YIrZn (space group P31m) | DFT-HSE06 | average DOS within approximately ±0.4 eV of the Fermi level 0.385 states/eV per atom
VNbF₆ (space group Fm3̄m, cubic), neutral fluorine self-interstitial, periodic cell with 32 atoms | DFT-r2SCAN (remark: not the ground state) | maximum host-atom displacement 0.105 Å
Au2Cu3 (space group R-3m), neutral Au vacancy, 35-atom cell, Cu-rich | DFT-HSE06 (remark: doubtful: it includes the strain energy of another functional's geometry) | energy of formation 1.26 eV
(110)-oriented AlMo₂Ti surface (space group F4̄3m, cubic), 8.8 Å slab | DFT-r2SCAN | average DOS within approximately ±0.2 eV of the Fermi level 0.679 states/eV per atom
ReNb₃Se₈ (space group Cm, monoclinic) | r²SCAN+D3(BJ) | formation energy from the elements -0.88 eV per atom
η-Cu₃Ti₃O, bismuth at the titanium position, sublattice concentration 1/12 | optPBE-vdW | average DOS within approximately ±0.4 eV of the Fermi level 0.843 states/eV per atom
(110)-oriented RhYGe surface (space group Pnma, orthorhombic), 3.6 Å slab | r²SCAN+SOC | workfunction 3.16 eV
BiCu₂LaO₂Se₂ (space group P4mm, tetragonal), antimony at the selenium position (site 2 of 2), sublattice concentration 1/8 | DFT-HSE06 | calculated occupied-unoccupied gap 0.000 eV | largest on-site spin moment 0.245 Bohr magnetons
MoNbSiGe₃ (space group Amm2, orthorhombic) | DFT-PBEsol | average volume per atom 15.0 Å³ per atom
(101̄0)-oriented V₂Ti surface (space group P6₃/mmc, hexagonal), 13.0 Å slab | r²SCAN+D3(BJ) | workfunction 4.04 eV
Na3CoO2 (space group P42/mnm), (100) surface, 13.9 Å film | DFT-PBEsol | surface energy per unit area 0.47 J/m^2
(101̄0)-oriented Ga₃Pt₂Sc₃ surface (space group P6̄2m, hexagonal), 6.1 Å slab | DFT-r2SCAN (remark: doubtful) | average DOS within approximately ±0.2 eV of the Fermi level 0.684 states/eV per atom
(110)-oriented BiCs₂F₆ surface (space group Fm3̄m, cubic), 9.9 Å slab | DFT-r2SCAN | workfunction 5.79 eV
Mg4MnPd5 (space group P4/mmm), (110) surface, 8.5 Å film | SevenNet-l3i5 (machine-learned potential) (remark: not the ground state) | surface energy per unit area 1.06 J/m^2
FeCoNi, (001) film, about 11 Å thick (on the ordered crystal's own axes) | DFT-PBEsol | workfunction 4.28 eV
Al₆RhIrNb₄ (space group P3̄m1, trigonal) | MS-B86bl | average DOS within approximately ±0.4 eV of the Fermi level 0.542 states/eV per atom | mixing enthalpy with respect to P63/mmc Nb₂IrAl₃ and P63/mmc Nb₂RhAl₃ 0.405 meV atom⁻¹
HfTi3N4Se2 (space group Cm) | DFT-r2SCAN | Ti–neighbour distance averaged over the 4 closest atoms 2.017 Å | Hf–neighbour distance averaged over the 4 closest atoms 2.124 Å
SnNi₃ (space group P6₃/mmc, hexagonal), lutetium at the tin position, sublattice concentration 1/6 | optB88-vdW | average DOS within approximately ±0.4 eV of the Fermi level 0.926 states/eV per atom
In₇VSe₈ (space group Pm, monoclinic), pair in the middle configuration | DFT (LDA) | total spin moment per cell 4 Bohr magnetons | largest on-site spin moment 2.192 Bohr magnetons
RbCaCl₃ (rubidium calcium chloride) (space group R3c, rhombohedral), (112̄0) surface, 7.5 Å slab | DFT-r2SCAN | calculated E_gap 5.65 eV
MnSc₃S₆ (space group R3, rhombohedral), zirconium at the scandium position (site 1 of 3), sublattice concentration 1/9 | DFT-PBEsol | average DOS within approximately ±0.4 eV of the Fermi level 0.247 states/eV per atom | spin polarisation near the Fermi level 79.29 % | total spin moment per cell 13 Bohr magnetons | largest on-site spin moment 3.878 Bohr magnetons
PbS (lead sulfide) (space group P2₁/m, monoclinic) | DFT-PBEsol | average volume per atom 28.6 Å³ per atom [observed: PbS (Fm-3m): volume 26.06 Å³/atom (250 K, diffraction)]
ZnIrCrTi (space group F4̄3m, cubic) | DFT-PBEsol | frequency of the lowest Γ-point optical mode (negative values denote imaginary frequencies) 181.2 cm-1
Y2Au4ZnGa3 (space group P-4m2), neutral Au vacancy (site 3 of 3), 30-atom cell | DFT-PBEsol | average DOS within approximately ±0.4 eV of the Fermi level 0.523 states/eV per atom